PBE run on Cd2SSe (space group R3m, rhombohedral), +1.5% biaxial strain in the (0001) plane finished: lattice constant a = 4.352 Å, lattice constant c = 83.11 Å, density = 4.909 g/cm³, mean distance to the nearest neighbour = 2.618 Å, shortest distance from Cd to its first shell of neighbours = 2.572 Å, longest distance from Cd to its first shell of neighbours = 2.688 Å
PBE run on CrI3, two-dimensional (2D) nanosheet finished: mean distance to the nearest neighbour = 2.737 Å, height between the outermost atoms = 3.126 Å, lattice constant a = 7.000 Å, mean distance from the I site to its 2 nearest neighbours = 2.737 Å
LDA run on NiCo3Fe4 (space group Cmmm, orthorhombic), -0.5% biaxial strain in the (001) plane finished: volume = 10.5 Å³/atom
PBE run on FeNiB2 (space group I-4m2), +2.4% biaxial strain in the (100) plane finished: volume = 8.2 Å³/atom
PET-OMat-S (machine-learned potential) run on PdCoSi2 (space group P4/mmm, tetragonal) finished: lowest optical phonon at the zone centre (negative if imaginary) = 36.74 cm⁻¹
r²SCAN run on cubic LaAlO3 (space group Pm-3m), -1.6% uniaxial strain along [111] finished: volume = 10.7 Å³/atom; vs observed: unstrained LaAlO3 (Pm-3m): volume = 11.08 Å³/atom (diffraction)
PBE+D3(BJ) run on GaIn3Se3S (space group P3m1, trigonal), +2.4% biaxial strain in the (0001) plane finished: lattice constant a = 4.013 Å, lattice constant c = 16.16 Å, density = 5.034 g/cm³, mean distance to the nearest neighbour = 2.603 Å, shortest distance from In to its first shell of neighbours = 2.566 Å, longest distance from In to its first shell of neighbours = 2.797 Å
HSE06@PBE run on GeHf3O8 (space group C2, monoclinic) finished: computed band gap = 6.08 eV